Computed values

Crystal  Symmetry  Method  Result  experiment
trigonal AlVWO₆  P3̄1c  r²SCAN+U  number of 2p electrons per oxygen atom in filled states 5.0; VBM-referenced center of mass of the occupied O 2p partial DOS -3.93 eV  -
tetragonal HfCrGa₅  P4/mmm  DFT-r2SCAN  maximum ρλ over the transport axes 28.4 ×10⁻¹⁶ Ω m²  -
monoclinic Os₃H₂C₈O₈S₂  C2/c  r²SCAN+rVV10  V/N 15.2 Å3/atom  volume 16.31 Å³/atom (diffraction)
trigonal KHgSbBr₆  P312  r²SCAN+rVV10  electron density-of-states effective mass 0.68 m_e; effective density of states for electrons at room temperature 1.4e+19 cm⁻³; ΔE to next CB 1.18 eV; hole effective mass mp* 3.3 m_e; effective hole mass for density of states calculations 4.4 m_e; VB effective density of states at room temperature 2.4e+20 cm⁻³  -